Computed values

r²SCAN+D3(BJ) gives orthorhombic SiC (space group Cmmm, no. 65) (under 3 GPa) a mean atomic volume of 13.9 A^3/atom. Experiment gives SiC (R3m) at ambient pressure a volume of 10.33 Å³/atom (diffraction).

vdW-DF2 gives orthorhombic PtAsO<sub>2</sub>F<sub>6</sub> (space group Cmmm, no. 65) an average DOS within approximately ±0.2 eV of the Fermi level of 0.582 states/eV per atom, a spin polarization near the Fermi level of -73.56 % and a maximum site-projected spin moment of 0.379 Bohr magnetons.

DD-RSH-CAM gives monoclinic Rb<sub>2</sub>PdAsP (space group P2<sub>1</sub>/m, no. 11) (+2.4% equibiaxial strain in (001)) a calculated smallest direct gap of 2.346 eV.

DFT-LDA predicts that cubic ordered CdTe<sub>0.75</sub>Se<sub>0.25</sub> (space group P-43m, no. 215) has a mean atomic volume of 31.1 A^3/atom.